* tetragonal IrNi₃Y₄ (I4/mmm, No. 139): DFT-PBEsol lowest optical phonon frequency at Γ (imaginary shown as negative) 53.50 cm⁻¹
* InPbIO6 (P312): B3LYP volume per atom 15.5 Å^3/atom
* orthorhombic Au₈In₂PbSb₄Sn (Cmmm, No. 65): AM05 (remark: doubtful: it includes the strain energy of another functional's geometry) ΔEf -0.07 eV per atom
* trigonal Ni₂Si₆Ti (P3̄m1, No. 164), -3% (0001) biaxial strain: hybrid DFT (HSE06) density of states within about 0.2 eV of the Fermi energy 0.242 states/eV per atom
* orthorhombic CN₃Ti₅W₃ (Imm2, No. 44), at 2 gigapascals: SevenNet-l3i5 (machine-learned potential) volume per atom 12.3 Å^3/atom
* orthorhombic CHfTa₂ (Cmmm, No. 65), ordered Cmmm structure with 44% unlike-atom pairs: RPA@r²SCAN ΔEf -0.32 eV per atom
* tetragonal Ru₄Ta₅W (P4/mmm, No. 123): hybrid DFT (HSE06) volume per atom 15.8 Å^3/atom
* orthorhombic Nb₅PdTaTi (Immm, No. 71), ε_[100] = -1.2%, uniaxial: DFT-PBEsol density of states within about 0.2 eV of the Fermi energy 1.246 states/eV per atom, E(ε) − E(0) 1.068 meV per atom, longitudinal stress in uniaxial tension (+) or compression (−) -1.836 GPa
* hexagonal iron monoxide (P6₃/mmc, No. 194), parallel (FM) spin order: MS-PBEl volume per atom 11.5 Å^3/atom [experimental value: FeO (R-3m): volume = 10.05 Å³/atom (10 K, diffraction)]
* monoclinic Co₄NiRu₃ (Pm, No. 6): DFT (r2SCAN) density of states within about 0.2 eV of the Fermi energy 1.145 states/eV per atom, degree of spin polarisation around EF -25.74 %, maximum local spin moment 1.854 μB
* hexagonal B₆Cr₂Sc (P6/mmm, No. 191): DFT-PBEsol lowest optical phonon frequency at Γ (imaginary shown as negative) 163.3 cm⁻¹
* CsCl-type lead monoselenide, at 2 gigapascals: SCAN mean Fermi velocity ⟨vF⟩ 4.985 10⁵ m/s
* cubic Cd₇Pd₃ (Im3̄m, No. 229), cell parameters taken from Pd₃Ga₇: DFT (r2SCAN) mean nearest-neighbour distance 2.582 angstrom, mean radius of the first coordination shell around the cadmium site 2.678 angstrom
* hexagonal RbSc₂Se₄Tl (P6̄m2, No. 187): DFT-PBEsol electron effective mass 0.75 m₀
* tetragonal ordered NiZr₀.₆₂₅Ti₀.₃₇₅ (I4/mmm, No. 139), [100], [001] shear strain component = +1.5%: EAM (force field) E(ε) − E(0) 0.887 meV per atom, shearing stress (τ) 1.264 GPa
* RuNi2Cu2Al5 (P4mm): DFT (r2SCAN) density of states within about 0.2 eV of the Fermi energy 0.251 states/eV per atom, G_Hill 92.43 GPa, VRH-averaged elastic modulus E 233.6 GPa, single-crystal elastic constant C11 247.4 GPa, single-crystal elastic constant C12 133.0 GPa, single-crystal elastic constant C13 114.4 GPa